First-principles data

Compound & Space group & Case & Functional & Remark & Result & experiment \\
\hline
Cs2S3 & Cmc21 & (100) surface, 11.4 Å film & DFT-PBEsol & - & electron affinity (EA) 2.8 eV & - \\
ordered InTe0.75S0.25 & - & isolated sheet & DFT-PBEsol & - & average nearest-neighbor distance 2.687 Å; geometric thickness (center to center of the outermost atoms) 3.817 Å; cell length a 5.963 Å; unit-cell parameter b 8.360 Å; average bond length from S to its 3 closest atoms 2.555 Å; average bond length from Te to its 3 closest atoms 2.857 Å & - \\
PtSnS & P213 & N substituting for S, 1 in 8 & DFT-PBE & doubtful: it includes the strain energy of another functional's geometry & energy of substitution 3.3 eV & - \\
211 MAX phase V2AlC & - & N dopant on a C site, 1 of 8 replaced & DFT (LDA) & doubtful: it includes the strain energy of another functional's geometry & energy of substitution -2.1 eV & - \\
Tl3Cl2I & No. 187 & - & DFT-PBE & - & electron band mass 0.27 mₑ & - \\
InTaS2Se2 & Pm & sheet, 3 layers & DFT-HSE06 & - & theoretical minimum vertical band gap 0.510 eV & - \\
ordered LiTa0.5Nb0.5O3 & No. 148 & (11-20) surface plane, film thickness 7.7 Å & AM05 & - & ionization potential (IP) 6.8 eV & - \\
TaNbO5 & No. 26 & - & MACE-MPA-0 (machine-learned potential) & - & volume 18 Å3/atom & - \\
Sb2SeTe2 & No. 160 & isolated sheet, 1-layer slab & DFT-HSE06 & doubtful & electron affinity (EA) 4.5 eV & - \\
Ir3Al & No. 221 & - & DFT-r2SCAN & - & cell length a 3.837 Å & - \\
InGa2As3 & No. 44 & (1 0 0) surface plane, film thickness 4.1 Å & DFT (LDA) & - & ionization potential (IP) 5.4 eV & - \\
InGaAlSb3 & No. 44 & (0 1 0) surface plane, film thickness 6.7 Å & DFT-PBEsol & - & surface energy σ 0.6 J/m² & - \\
Mg5ZnO6 & No. 12 & - & SevenNet-l3i5 (machine-learned potential) & - & volume 10 Å3/atom & - \\
Ir3Ge7-type Mo3Sb7 & - & Sn dopant on a Sb site (7-fold site), 1 of 28 replaced & DFT-PBEsol & doubtful & DOS near EF (about ±0.4 eV) 0.743 states/eV per atom & - \\
La4N3F3 & No. 10 & - & DFT-PBEsol & - & cell length a 6.032 Å; unit-cell parameter b 3.962 Å; unit-cell parameter c 7.124 Å; density 6.385 g/cc; average nearest-neighbor distance 2.432 Å; β (conventional cell) 90.26 ° & - \\
TiFe & - & film with its surfaces parallel to the (110) planes, ~8 Å thick & DFT-PBEsol & - & DOS near EF (about ±0.2 eV) 0.948 states/eV per atom & - \\
MgSiP2O8 & No. 38 & neutral interstitial O, supercell size: 24 atoms, reference: pure elements & SCAN & doubtful: it includes the strain energy of another functional's geometry & defect formation enthalpy ΔHf 2.9 eV & - \\
Ta2NbWMo2 & No. 35 & - & r2SCAN+D3(BJ) & - & DOS near EF (about ±0.2 eV) 0.655 states/eV per atom & - \\
ordered Hf0.6Zr0.4N & No. 12 & - & DFT-PBE & - & ΔHf -1.8 eV per atom & - \\
TiPd2Te4Se2 & No. 156 & - & DFT-PBE & - & DOS near EF (about ±0.2 eV) 0.510 states/eV per atom & - \\
ordered BiSbSe1.5Te1.5 & No. 6 & - & WC & doubtful: it includes the strain energy of another functional's geometry & ΔHf -0.2 eV per atom & - \\
Al2AsSb & R3m & (11-20) surface, 4.2 Å film & HSE06@PBE & - & electron affinity (EA) 3.4 eV & - \\
Pb3STe2 & I4/mmm & - & MACE-MPA-0 (machine-learned potential) & - & volume 33 Å3/atom & - \\
Pb3Sn2Se2Te3 & No. 44 & (0 1 0) surface plane, film thickness 12.5 Å & DFT-PBEsol & - & ionization potential (IP) 4.2 eV & - \\
PbZnPF & No. 129 & (1 0 0) surface plane, film thickness 4.0 Å & DFT-PBEsol & - & electron affinity (EA) 3.1 eV & - \\
In2GaAs2Sb & Cm & - & DFT-PBE & - & cell length a 7.597 Å; unit-cell parameter b 13.07 Å; unit-cell parameter c 4.384 Å & - \\
SnS2 & I-42d & (110) surface, 9.7 Å film & DFT-r2SCAN & - & average nearest-neighbor distance 2.352 Å; film thickness t from the outermost nuclear positions 9.950 Å; smallest interatomic separation 2.208 Å & - \\
WIrO4 & No. 14 & - & MACE-MPA-0 (machine-learned potential) & - & Voigt–Reuss–Hill shear modulus 70.67 GPa; VRH Young's modulus 192.6 GPa; Hill-averaged Poisson ratio 0.363; longitudinal wave speed cL in a polycrystal 5.596 km s⁻¹; polycrystalline transverse sound velocity 2.598 km s⁻¹; elastic-constant Debye temperature TD 384.4 K & - \\
NaNbO3 & R3c & - & DFT-PBEsol & - & volume 12 Å3/atom & volume = 11.93 Å³/atom (84 K, diffraction) \\
VW2Si4Ge2 & No. 8 & - & DFT-PBE & - & volume 14 Å3/atom & - \\
Al4B2As3Sb3 & No. 156 & Sn dopant on a Sb site (next to 4 Al), 1 of 9 replaced & DFT-PBEsol & - & theoretical HOMO-LUMO gap 0.000 eV & - \\
η-AuSn4 & No. 68 & - & DFT-r2SCAN & - & DOS near EF (about ±0.4 eV) 0.368 states/eV per atom & - \\